decomposition of SiH3N(CH3)2* to SiH2N(CH3)2* + H* over silicon-terminated tetragonal MoSi2(112) with preadsorbed chlorine (8.1 atoms/nm²), simulation cell of 1.24 nm² in the surface plane / rev-vdW-DF2 (remark: this method missed its lab check on clean surfaces' barriers; the layer has a lower arrangement that the search missed; the saddle has no imaginary mode on a rigid slab; the surface itself rearranges; may include a further rebuilding of the surface; it binds differently on the clean surface) / ΔEa,app (covered − clean), with gas-phase reference states: 1.85 eV
hydroxylated anatase TiO2(001), with 4.7 terminal OH per nm², C atom (bonded to 2 H and 2 C; one of 2 alike) of intact adsorbed BuPO3H2, coverage 0.78 per nm² / r²SCAN ΔSCF on r²SCAN+rVV10 geometries (remark: not checked against measurements; the real surface's full reconstruction is left out) / core-level C 1s binding-energy shift (relative to C bonded to 2 H and 2 C in gaseous BuPO3H2, a mean over 2 such atoms): -0.27 eV / initial-state part of the C 1s shift (relative to C bonded to 2 H and 2 C in gaseous BuPO3H2, a mean over 2 such atoms): 0.54 eV / final-state (screening) part of the C 1s shift (relative to C bonded to 2 H and 2 C in gaseous BuPO3H2, a mean over 2 such atoms): -0.81 eV
α-cristobalite SiO2 (101) slab, NH2 coverage 4.9 nm⁻², etch step (*O)3SiF + HF(g) → (*O)2SiF2 + *OH (HF breaking the Si-O back bond), periodic slab with a lateral area of 1.63 nm² / rev-vdW-DF2//r²SCAN+rVV10 (remark: r2SCAN+rVV10 missed its lab check on barriers; the surface is metastable, as it has a lower form) / ΔE‡ relative to the adsorbed reactants: 1.36 eV / ΔE‡ measured from the separated reactants: 0.72 eV / energy barrier for the reverse reaction: 0.55 eV
Au (space group Fm-3m), Si on Au's site at the coherent twin boundary on (111) / r²SCAN (VASP) / defect relaxation volume away from the fault, in the bulk-like region: -1.9 Å^3
alpha-Al2O3 (space group R-3c), Zn on Al's site next to a vacancy of O, charge +2, spin 1/2, about C1 symmetry, nucleus: Zn with 5 O at 1.90 to 2.01 Å, part of the defect, 2.0 Å from the atom with the most spin / DD-PBE0 on HSE06 geometries (remark: the isotropic part lacks core polarization) / isotropic hyperfine coupling constant of ⁶⁷Zn: -125 MHz / Zn-67 anisotropic HFCC A_dip (A∥ = A_iso + 2A_dip): -19.8 MHz
atomic H adsorbed on Si-terminated NbSi2(10-12) precovered with 11.7 H per nm², 1.53 nm² cell / RPBE//rev-vdW-DF2 (remark: the same calculation in rev-vdW-DF2 missed its lab check on clean surfaces) / energy of formation from H2(g): 0.17 eV / change in adsorbate binding energy from the clean surface (positive = weakened, negative = strengthened): 0.49 eV
Mo3Si (space group Pm-3n), freestanding [110]-oriented nanowire, 0.43 nm in diameter,, 7-atom Mo5Si2 repeat unit / RPBE on rescaled r²SCAN geometries (remark: functionals differ widely on its moments) / computed electronic band gap: 0.54 eV; vs experimental value: undoped Mo3Si (Pm-3n): band gap = 0 eV (a metal, no gap)
bare Ni(111), ordered monolayer of the thiol C11H24S (R-SH → RS* + ½ H2, R = undecyl) / r²SCAN+rVV10 on rev-vdW-DF2 geometries (remark: this kind of calculation missed its lab check) / most stable coverage by energy per molecule (among 3.85, 4.81 and 5.5): 5.50 molecules/nm²
amorphous In-Ga-Zn oxide (In:Ga:Zn = 1:1:4), O atom (bonded to 1 Ga and 2 Zn; 3.42 Å from the defect) at an O vacancy (charge +2; the missing O was bonded to 1 In, 1 Ga and 2 Zn; nearest metals Zn at 2.1 Å, Zn at 2.3 Å, Ga at 2.3 Å, In at 2.6 Å and Ga at 2.9 Å) / LAK on r²SCAN geometries (remark: such values missed their lab check; a learned potential made the glass) / oxygen-17 quadrupolar coupling C_Q: 4.47 MHz
amorphous HfOF2, ligand transfer F* + Sn(acac)2 → acac* + SnF(acac), which hands acac to a top Hf atom (originally bonded to 6 F), 1.39 nm² cell / transition-state theory on r²SCAN+rVV10 (remark: this method missed its lab check on barriers; a lower path may exist; one site of one small amorphous model; the products lie above the transition state) / log10 k_ads→TS (s⁻¹) at 150 °C, adsorbed state as reactant: 10.3 / log10 k_ads→TS (s⁻¹) at 250 °C, adsorbed state as reactant: 10.7 / log10 k_ads→TS (s⁻¹) at 350 °C, adsorbed state as reactant: 11.0
4H-SiC, S incorporated on the C sublattice next to an interstitial N atom, 4H polytype, charge 0, spin 1/2, on the hexagonal site of C, about C1 symmetry, nucleus: C with 4 Si at 1.88 to 1.89 Å, 3.58 Å from the atom with the most spin / HSE06 (remark: this charge is never the stable one) / ¹³C Fermi contact term a: 27.1 MHz / dipolar part of the ¹³C hyperfine interaction, (A∥ − A_iso)/2: 0.19 MHz / ∫(ρ↑ − ρ↓) dV over the atom's Voronoi cell: 0.005 electrons / s contribution to the site's PAW-sphere spin magnetisation: 0.004 electrons
hydroxylated monoclinic HfO2(-111) surface (2.3 terminal OH/nm², 2.3 bridging OH/nm²), surface Hf atom (bonded to H and 6 O; 1.6 Å below the adsorbate-free surface's top heavy atom; one of 2 alike) beside the adsorbed product of the step O-H* + SiH3(NSi2H6) → O-SiH3* + disilazane, adsorbate coverage of 0.76 per nm² / r²SCAN on r²SCAN+rVV10 geometries (remark: the product may have lower forms) / net Bader charge of the hafnium atom in the ground state: 2.60 e / Hf Bader charge (core-hole state, incl. hole charge): 2.72 e / range of initial-state Hf 4f7/2 core-level shifts among like atoms (max − min): 0.13 eV